DFT results

L12 CoPt3 was studied in vdW-DF2, where its compression modulus equals 155 GPa.

dicalcium cuprate in Immm, No. 71 was studied in MS2, Reuss's bound, as under hydrostatic pressure, where its compression modulus equals 117 GPa.

LB4 in I41cd, No. 110 was studied in vdW-DF-cx, where its compression modulus equals 39 GPa.

Within vdW-DF-cx, Reuss's bound, as under hydrostatic pressure, dipotassium magnesium dicarbonate in R-3m, No. 166 is found to have a compression modulus of 50 GPa. Measurements on it find a bulk modulus of 57 GPa (single crystal, synchrotron single-crystal XRD in a diamond-anvil cell).

Within OFR2, Ti2GaN MAX phase is found to have a compression modulus of 175 GPa. Measurements on it find a bulk modulus of 189 GPa (anvil cell compression).

Bi2 Pb1 S4 in Pnma, No. 62 was studied in PBE, Reuss's bound, as under hydrostatic pressure (remark: it relaxed far from the starting structure), where its compression modulus equals 29 GPa. As measured, it has a bulk modulus of 43.9 GPa (galenobismutite, single crystal, single-crystal X-ray diffraction).

Within PBE, cubic perovskite potassium trifluoromanganate in Pm-3m, No. 221 is found to have a compression modulus of 59 GPa. In experiments on KMnF3 (Pm-3m), the bulk modulus is 64.89 GPa (perovskite, single crystal, 298 K, adiabatic, ultrasonic pulse).

Cr3Si in Pm-3n was studied in rev-vdW-DF2, where its compression modulus equals 255 GPa.

filled skutterudite CeRu4Sb12 was studied in revPBE+D3, where its compression modulus equals 111 GPa. When it is measured, the bulk modulus is 96.6 GPa (filled skutterudite, single crystal, 4.2 K, ultrasonic phase comparison).

NaCl-type sodium bromide was studied in vdW-DF3-opt2, where its compression modulus equals 23 GPa. When it is measured, the bulk modulus is 19.9 GPa (298 K).

Within HSE06+D3, Li2O in Fm-3m is found to have a compression modulus of 101 GPa. Experimentally, Li2O (Fm-3m) has a bulk modulus of 75 GPa (antifluorite (alpha), powder XRD under pressure).

Within PBE+D3, γ-tritin tetranitride is found to have a compression modulus of 170 GPa. When Sn3N4 (Fd-3m) is measured, the bulk modulus is 158 GPa (powder, high-pressure X-ray diffraction in argon).